Calculated properties

According to r2SCAN, tetragonal RbMg4As3 [P4/mmm, No. 123] (same cell size and shape as RbMg4Sb3) has a computed smallest valence-to-conduction band gap at the same k-point of 1.487 eV.

According to HSE06, orthorhombic HgWO4 (mercuric tungstate) [Cmcm, No. 63] has a computed smallest valence-to-conduction band gap at the same k-point of 2.572 eV.

At the GW (G0W0 from HSE06) level, Ga2BN3 [Imm2] (at 5 GPa) shows a computed smallest valence-to-conduction band gap at the same k-point of 4.782 eV.

According to HSE06, Hg2Zn3Se4Te [R3m] (at 6 GPa) has a computed smallest valence-to-conduction band gap at the same k-point of 0.847 eV.

According to mBEEF, trigonal Ca3Ga3Si2SbO14 [P321, No. 150] (biaxial ε_∥ = -1.5%, (0001) plane) has a computed smallest valence-to-conduction band gap at the same k-point of 4.645 eV.

According to LDA, Cd5ZnSe5Te [Pmm2] has a computed smallest valence-to-conduction band gap at the same k-point of 0.177 eV.

According to PBEsol, monoclinic Ba2BiTaO6 (uniaxial [001] strain of +1.5%, laterally clamped) has a computed smallest valence-to-conduction band gap at the same k-point of 2.362 eV. Experiment gives Ba2BiTaO6 (R-3) a band gap of 3.2 eV (film, 40 nm, optical absorption).

According to LC-ωPBE, C2Cl4N3P [Cmcm] (at 2 GPa) has a computed smallest valence-to-conduction band gap at the same k-point of 10.81 eV.

At the PBEsol level, Ca6MoW3O18 [R3] shows a computed smallest valence-to-conduction band gap at the same k-point of 3.114 eV.

At the HISS level, tetragonal CuGa2PSe2 [I-4m2, No. 119] (same cell size and shape as CuIn2PSe2) shows a computed smallest valence-to-conduction band gap at the same k-point of 0.968 eV.

At the rev-vdW-DF2 level, alpha-PbO2-type germanium(IV) oxide shows a computed smallest valence-to-conduction band gap at the same k-point of 2.034 eV. Measurements on GeO2 (rutile, P42/mnm) find a band gap of 4.68 eV (10 K, optical absorption).

At the B3PW91 level, orthorhombic Bi2GeO5 [Cmc2_1, No. 36] (biaxial ε_∥ = +3%, (001) plane) shows a computed smallest valence-to-conduction band gap at the same k-point of 4.160 eV. Experiment gives Bi2GeO5 (orthorhombic, Cmc21) an optical gap of 3.35 eV (powder, nanostructure, from absorption edge near 370 nm, nanosheet microflowers, UV-vis diffuse reflectance).

According to HSEsol, monoclinic Sc3Ag3Te2Se4 [C2/m, No. 12] has a computed smallest valence-to-conduction band gap at the same k-point of 1.751 eV.

According to QSGW, Rb2PdH6 [Fm-3m] has a computed smallest valence-to-conduction band gap at the same k-point of 6.556 eV.

At the PBEsol level, trigonal CsKGe2As2 [P3m1, No. 156] shows a computed smallest valence-to-conduction band gap at the same k-point of 0.434 eV.

According to HSE06, tetragonal CdB2O4 (cadmium metaborate) [I4/m, No. 87] (under uniaxial strain of -2.4% in the [001] direction) has a computed smallest valence-to-conduction band gap at the same k-point of 5.170 eV, a directionally averaged hole effective mass (harmonic mean) of 1.510 m0, a ΔE vs. the undeformed cell of 8.065 meV per atom and a uniaxial stress (tension positive) of -9.680 GPa.

At the HSE06+D3(BJ) level, monoclinic Sn2ZrS4Se2 [C2/m, No. 12] shows a computed smallest valence-to-conduction band gap at the same k-point of 1.244 eV.

At the TASK level, C4H5IN2O [P-1] (at 2 GPa) shows a computed smallest valence-to-conduction band gap at the same k-point of 4.300 eV.

According to B1WC, scheelite-type LuVO4 [I41/a] (-3.6% biaxial strain in the (110) plane) has a computed smallest valence-to-conduction band gap at the same k-point of 3.721 eV. In the lab, unstrained LuVO4 (I41/amd) shows a band gap of 3.79 eV (normal-incidence reflectance maximum).

At the HSE06 level, tetragonal KLiCrO4 [I-4, No. 82] shows a computed smallest valence-to-conduction band gap at the same k-point of 4.676 eV and a directionally averaged hole effective mass (harmonic mean) of 5.547 m0.

At the B3PW91 level, wurtzite-kesterite Ag2ZnSiS4 shows a computed smallest valence-to-conduction band gap at the same k-point of 3.378 eV. As measured, Ag2ZnSiS4 (Pc) has a band gap of 3.28 eV (monoclinic, direct).

According to HSE06, ZnTiBr6 [Fm-3m] has a computed smallest valence-to-conduction band gap at the same k-point of 1.612 eV.

According to GW (G0W0 from r2SCAN), trigonal Sc2H2FBr3 [P3m1, No. 156] (shear strain of +4.5% between the [11-20] and [0001] directions) has a computed smallest valence-to-conduction band gap at the same k-point of 5.034 eV.

According to GFN1-xTB (tight binding), orthorhombic Cu4CdHgCl8 [Amm2, No. 38] (same cell size and shape as Cu4CdHgBr8) has a computed smallest valence-to-conduction band gap at the same k-point of 2.066 eV.

According to PBEsol+D3, monoclinic C4H7I2NS2 [Cc, No. 9] has a computed smallest valence-to-conduction band gap at the same k-point of 2.035 eV.

At the HSE06 level, SrPdSb2O6 [R3] shows a computed smallest valence-to-conduction band gap at the same k-point of 1.543 eV.

According to r2SCAN, orthorhombic RbKC2O2 [Cmcm, No. 63] (under uniaxial strain of +1.5% in the [010] direction) has a computed smallest valence-to-conduction band gap at the same k-point of 2.759 eV.

According to rev-vdW-DF2, BaO [P63mc] has a computed smallest valence-to-conduction band gap at the same k-point of 2.390 eV. When BaO (NaCl type, Fm-3m) is measured, the smallest direct gap is 3.98 eV (single crystal, 2 K, direct gap at X point).

At the WC level, InAl3SbAs3 [P3m1] shows a computed smallest valence-to-conduction band gap at the same k-point of 0.397 eV.

At the HSE03 level, orthorhombic Ga5PAs4 [Imm2, No. 44] shows a computed smallest valence-to-conduction band gap at the same k-point of 1.472 eV. When GaP0.2As0.8 (alloy, F-43m) is measured, the band gap is 1.65 eV (300 K, direct, electroreflectance).

At the HISS level, C6H6IAs [P21/m] shows a computed smallest valence-to-conduction band gap at the same k-point of 3.695 eV and a directionally averaged hole effective mass (harmonic mean) of 2.631 m0.

According to HSE06, tetragonal KZn4As3 [P4/mmm, No. 123] has a computed smallest valence-to-conduction band gap at the same k-point of 0.809 eV.